Simulation summary

antimony arsenide (space group No. 160) | MACE-MPA-0 (machine-learned potential) (remark: doubtful: it relaxed to a cell whose proportions differ from the given one's by over 8%) | V/N 27 Å³ per atom; vs experimental value: SbAs (R-3m): volume = 25.35 Å³/atom (diffraction)
HfSn2GeO8 (space group No. 8) | SevenNet-0 (machine-learned potential) | V/N 13 Å³ per atom
strontium calcium titanium oxide (SrCaTi2O6) (space group No. 63), +1% biaxial strain in the (001) plane | CHGNet 0.3.0+D3(BJ) (machine-learned potential) | V/N 12 Å³ per atom
tetragonal potassium hexabromostannate, -1.2% biaxial strain in the (001) plane | PBE+D3 | V/N 33 Å³ per atom